formula, symmetry, system, method, remark, result, measured
ordered Ba0.5Sr0.5HfO3, Cmmm, -, GGA-PBEsol, -, directional harmonic mean hole mass ⟨1/mh*⟩⁻¹ 1.191 m₀, -
ordered Li0.5Na0.5TaO3, R3, -, WC, doubtful: it includes the strain energy of another functional's geometry, ΔEf -2.70 eV/atom, -
AlB2-type zirconium diboride, P6/mmm, (0001) in-plane biaxial strain of -2.4%, GGA-PBE, without LO-TO splitting, highest Γ-point phonon frequency 857 cm⁻¹, -
wurtzite aluminum nitride, P63mc, lattice fixed to that of WN, revPBE, -, computed Eg (direct) 1.073 eV, "unstrained AlN (wurtzite, P63mc): band gap 6.2 eV (298 K)"
Hg7ZnSe3Te5, R3m, +2.25% biaxial strain in the (0001) plane, PET-OMAD-S (machine-learned potential), -, volume per atom 32.4 Å³/atom, -
ordered InAl0.5Ga0.5S3, R3, -, GGA-PBEsol, -, volume per atom 19.7 Å³/atom, -
ZrSn3O8, P2, -, GGA-PBE, -, avg. NN distance at the Sn site (7 neighbors) 2.273 angstrom, -
LaPb2, P6/mmm, -, GGA-PBEsol, -, ρ 10.02 g/cm³; average nearest-neighbor distance ⟨dNN⟩ 3.286 angstrom; unit-cell edge length a 5.447 angstrom; c lattice constant 3.569 angstrom; avg. NN distance at the Pb site (3 neighbors) 3.145 angstrom, -
AgCrTe2, R3m, -, r²SCAN, -, highest spin moment of any atom 3.288 μB, -
Sc2TaNbO8, I-4, -3% biaxial strain in the (001) plane, GGA-PBEsol, -, CBM effective mass 3.49 m₀, -
KYO2, R-3m, -, GGA-PBE, -, ρ 4.051 g/cm³; average nearest-neighbor distance ⟨dNN⟩ 2.442 angstrom; unit-cell edge length a 3.479 angstrom; c lattice constant 18.77 angstrom; avg. NN distance at the Y site (6 neighbors) 2.318 angstrom, "a = 3.47, c = 18.6 Å (α-NaFeO2 type)"
Ba2ZrMoO6, Fm-3m, uniaxial [111] strain of -2.4%, GGA-PBEsol, doubtful, highest spin moment of any atom 0.392 μB, -
ordered Zr0.5Ti0.5N, R-3m, -, GGA-PBE, -, density of states within about 0.2 eV of the Fermi energy 0.404 states/eV per atom; average Fermi velocity 6.565 10⁵ m/s, -
YAlO3 (yttrium orthoaluminate), R32, -, GGA-PBEsol, -, ρ 4.811 g/cm³; average nearest-neighbor distance ⟨dNN⟩ 1.993 angstrom; unit-cell edge length a 5.255 angstrom; c lattice constant 28.38 angstrom; avg. NN distance at the Y site (6 neighbors) 2.245 angstrom, "YAlO3 (orthorhombic, Pnma): density 5.35 g/cm³ (single crystal, undoped)"
La2YAl3O9, Cmmm, "under biaxial strain of +3.6% in the (001) plane, other dimensions fixed", HSE06@PBE, -, computed Eg (direct) 4.937 eV, -
Ca2NF, P-3m1, -, PET-MAD-S 1.6+D3(BJ) (machine-learned potential), without LO-TO splitting, highest Γ-point phonon frequency 540 cm⁻¹, -
MoPdGe, P4/nmm, -, r²SCAN, -, density of states within about 0.2 eV of the Fermi energy 0.606 states/eV per atom, -
Bi4S3Te3, Cm, +2.4% biaxial strain in the (100) plane, PBE+D3(BJ), -, computed electronic band gap 0.36 eV, "unstrained Bi2Te1.5S1.5 (alloy, R-3m): band gap 0.2 eV (ARPES at 10-80 K)"
B2 IrAl, Pm-3m, at 2.5 GPa, r²SCAN, -, volume per atom 13.3 Å³/atom, -
In2AlP2As, I-4m2, -, GGA-PBEsol, -, volume per atom 24.4 Å³/atom, -
HfSiO4, Pmn21, -, MACE-MPA-0 (machine-learned potential), -, ΔEf -3.10 eV/atom, "HfSiO4 (hafnon (zircon structure), I41/amd): formation enthalpy -2050.6 kJ/mol (298 K, drop solution calorimetry)"
AlTiTaO6, P42nm, -, HSE, -, computed Eg (direct) 3.536 eV, -
ordered In0.5Al0.5P0.5Sb0.5, R3m, lattice fixed to that of InGaPSb, LDA, -, computed electronic band gap 0.00 eV, -
ordered W0.5Mo0.5O3, Cmmm, -, PET-OMAD-S (machine-learned potential), -, volume per atom 15.0 Å³/atom, -